PBEsol run on Ga2PAs (P3m1) finished: shear modulus (Hill average) = 47.17 GPa, Young's modulus (Hill average) = 117.3 GPa, elastic constant C11 = 145.6 GPa, elastic constant C12 = 48.72 GPa, elastic constant C13 = 32.16 GPa
revPBE run on cubic ZrBaO3 finished: shear modulus (Hill average) = 89.83 GPa, Young's modulus (Hill average) = 222.0 GPa, elastic constant C11 = 275.9 GPa, elastic constant C12 = 71.80 GPa, elastic constant C44 = 82.50 GPa; vs expt.: shear modulus = 103 GPa (cubic perovskite), Young's modulus = 240.5 GPa (polycrystal, 96% dense, 298 K)
PET-OMat-S (machine-learned potential) run on orthorhombic ordered Sc0.5In0.5N (No. 65) finished: shear modulus (Hill average) = 108.6 GPa, Young's modulus (Hill average) = 270.8 GPa, highest zone-centre vibration of the computed cell = 531.0 cm⁻¹, energy relative to the Amm2 order = 2.220 meV/atom, Poisson's ratio (Hill average) = 0.247, longitudinal speed of sound in a polycrystal = 7.141 km/s
MEAM (force field) run on MnFe2Co (C2/m) finished: shear modulus (Hill average) = 68.62 GPa, Young's modulus (Hill average) = 182.7 GPa, Poisson's ratio (Hill average) = 0.331, longitudinal speed of sound in a polycrystal = 5.825 km/s, transverse speed of sound in a polycrystal = 2.926 km/s, elastic Debye temperature = 430.5 K